{"formula": "2H-CuInO2", "sg": "P63/mmc", "xc": "PBEsol", "remark": "without LO-TO splitting", "ω_max(Γ) [cm^-1]": 710, "measured": "CuInO2 (3-layer polytype, R-3m): highest zone-centre phonon = 678 cm⁻¹ (powder, Raman)"}
{"formula": "AlBGaN3", "sg": "P3m1", "xc": "PET-MAD-S 1.6 (machine-learned potential)", "remark": "without LO-TO splitting", "ω_max(Γ) [cm^-1]": 1188}
{"formula": "NbSe2 (niobium diselenide)", "case": "atomically thin sheet", "xc": "LDA", "remark": "without LO-TO splitting", "ω_max(Γ) [cm^-1]": 296}
{"formula": "CdAs2 (cadmium diarsenide)", "sg": "I4122", "xc": "CHGNet 0.3.0 (machine-learned potential)", "remark": "without LO-TO splitting", "ω_max(Γ) [cm^-1]": 185}
{"formula": "LiAg7", "sg": "Fm-3m", "xc": "GFN1-xTB (tight binding)", "remark": "without LO-TO splitting", "ω_max(Γ) [cm^-1]": 210}
{"formula": "hexagonal hafnium diboride", "xc": "r²SCAN", "remark": "without LO-TO splitting", "ω_max(Γ) [cm^-1]": 819}
{"formula": "N2NbRu", "sg": "P4/mmm", "case": "at 12 GPa", "xc": "PBE", "remark": "without LO-TO splitting", "ω_max(Γ) [cm^-1]": 496}
{"formula": "PbSbS2Br", "sg": "C2/m", "case": "-1% uniaxial strain along [100]", "xc": "PBEsol", "remark": "without LO-TO splitting", "ω_max(Γ) [cm^-1]": 285}